| crystal | space group | case | theory | remark | result | experiment |
|---|---|---|---|---|---|---|
| GeBi2Sb2Te7 | P-3m1 | As_Te (next to 3 Sb), sublattice concentration 1/21 | PET-OMAD-S (machine-learned potential) | doubtful: it includes the strain energy of another functional's geometry | substitutional energy 0.4 eV | - |
| InGa3PSb3 | P1 | - | PET-OMAD-S (machine-learned potential) | - | volume per atom 28 Å^3/atom | - |
| AsS2 | P21 | Ir_As (site 3 of 4), sublattice concentration 1/8 | HSE06 hybrid DFT | - | calculated maximum gap around the Fermi energy 1.388 eV; calculated energy of the lowest unoccupied state relative to the highest occupied state 1.388 eV | - |
| Sr5CaZn4 | P4/mmm | - | DFT (PBEsol) | - | average DOS within approximately ±0.2 eV of the Fermi level 0.775 states/eV per atom; shear modulus (VRH average) 15.64 GPa; isotropic Young's modulus in the Voigt–Reuss–Hill (VRH) scheme 38.56 GPa; second-order elastic constant C11 41.99 GPa; second-order elastic constant C12 15.79 GPa; second-order elastic constant C13 15.08 GPa | - |
| K2TiWN4 | I-4 | neutral Va_N, simulation box of 40 atoms | DFT (PBEsol) | - | total spin magnetic moment of the cell 0.979 Bohr magnetons; largest local spin magnetic moment μ_spin 0.127 Bohr magnetons | - |
| NiB (nickel monoboride) | Cmcm | (001) surface plane, 5.9 Å thick layer | r2SCAN meta-GGA | - | work function 5.2 eV | - |
| MgRh2Al | Fm-3m | - | DFT-LDA | - | average DOS within approximately ±0.4 eV of the Fermi level 0.313 states/eV per atom | - |
| Hf2Pd3In | P-3m1 | Cd_In, sublattice concentration 1/6 | rev-vdW-DF2 | - | average DOS within approximately ±0.4 eV of the Fermi level 0.620 states/eV per atom | - |
| YRh7 | Fm-3m | Ru_Rh (next to 12 Rh), sublattice concentration 1/28 | SOGGA | - | average DOS within approximately ±0.4 eV of the Fermi level 0.971 states/eV per atom | - |
| Zr2InAl | Pmmm | (110) surface plane, 7.5 Å thick layer | DFT (PBEsol) | - | work function 4.1 eV | - |
| Mg2PtPd3 | Cmmm | - | r2SCAN meta-GGA | - | average DOS within approximately ±0.4 eV of the Fermi level 0.447 states/eV per atom | - |
| W8Mo | I4/mmm | - | PET-OMat-S (machine-learned potential) | - | volume per atom 16 Å^3/atom | - |
| ZrCo2Ni4 | I4/mmm | (101) surface plane, 11.0 Å thick layer | HSE06 hybrid DFT | - | average DOS within approximately ±0.2 eV of the Fermi level 0.369 states/eV per atom; spin polarisation in the vicinity of the Fermi level -20.00 %; largest local spin magnetic moment μ_spin 2.307 Bohr magnetons | - |
| W4Mo3 | C2/m | - | MACE-MPA-0 (machine-learned potential) | - | enthalpy of formation 0.0 eV atom⁻¹ | - |
| CsUAgSe3 | Cmcm | - | DFT (PBEsol) | - | net spin moment 0.3 Bohr magnetons per atom | - |
| SrCuZnGe2 | P4/nmm | (100) surface plane, 6.4 Å thick layer | DFT-LDA | - | work function 3.8 eV | - |
| NbWMo3 | I4mm | (110) surface plane, 6.7 Å thick layer | r2SCAN+SOC | - | average DOS within approximately ±0.2 eV of the Fermi level 0.982 states/eV per atom | - |
| Rh2InSn | I4/mmm | (100) surface plane, 6.5 Å thick layer | r2SCAN meta-GGA | - | surface energy 1.0 J m-2 | - |
| Fe5Si | P-3m1 | (11-20) surface plane, 5.9 Å thick layer | HSE12s | - | net spin moment 2.4 Bohr magnetons per atom | - |
| Y8Au4MgInGa2 | P2/m | - | PET-MAD-S 1.6 (machine-learned potential) | - | bulk modulus K 70 GPa | - |
| BaLaTe2 | R3m | neutral Va_Ba, 28-atom cell, μi = μi(pure element) | PET-OMat-S (machine-learned potential) | - | formation energy E_f 1.5 eV | - |
| AlPS2Se2 | P222 | - | r2SCAN+D3(BJ) | - | lattice constant a 5.662 Å; b-axis length 5.928 Å; lattice parameter c 9.681 Å | - |
| Ti6In2O | P-3m1 | - | HSE06 hybrid DFT | - | average DOS within approximately ±0.2 eV of the Fermi level 0.597 states/eV per atom | - |
| Pd5Ag4Zn | P4/mmm | (110) surface, 6.0 Å film | r2SCAN+D3(BJ)-ATM | - | work function 4.8 eV | - |
| Si11C | P-4m2 | neutral Va_Si (site 5 of 6), 48-atom cell, Si-rich growth conditions | BEEF-vdW | doubtful: it includes the strain energy of another functional's geometry | formation energy E_f 3.1 eV | - |
| Au3Cu12Zn11Ag | Fmm2 | - | BEEF-vdW | doubtful | average DOS within approximately ±0.4 eV of the Fermi level 0.293 states/eV per atom | - |
| HfNb2Si2 | P4/mbm | (100) surface, 10.2 Å film | HISS+SOC | doubtful: it includes the strain energy of another functional's geometry | surface energy 3.0 J m-2 | - |
| LiCd2GaS4 | I-42m | Bi substituting for Cd, 1 in 8 | r2SCAN meta-GGA | - | lattice constant a 5.747 Å; lattice parameter c 11.27 Å; average distance from the dopant site to its 4 nearest neighbors 2.786 Å; atomic volume change ΔΩ/Ω0 2.293 % | - |
| AgMnO2 | C2/m | - | r2SCAN+rVV10 | not the ground state | calculated band gap Eg 0.3 eV | band gap = 1.43 eV (powder, indirect optical transition) |
| Mn3B4 | Immm | - | HSE06 hybrid DFT | - | average DOS within approximately ±0.2 eV of the Fermi level 0.194 states/eV per atom; spin polarisation in the vicinity of the Fermi level -5.04 %; largest local spin magnetic moment μ_spin 3.013 Bohr magnetons | ordered moment = 0.44 μB (powder, for Mn, Mn at 4(g) site, neutron diffraction) |
| CeC3O6H3 | R3m | neutral H_i, simulation box of 26 atoms | DFT (PBEsol) | - | average DOS within approximately ±0.4 eV of the Fermi level 0.645 states/eV per atom; spin polarisation in the vicinity of the Fermi level 62.03 %; total spin magnetic moment of the cell 1 Bohr magnetons; largest local spin magnetic moment μ_spin 0.506 Bohr magnetons | - |
| ScPd6Ga2 | C2/m | - | DFT (PBEsol) | - | average DOS within approximately ±0.2 eV of the Fermi level 0.424 states/eV per atom | - |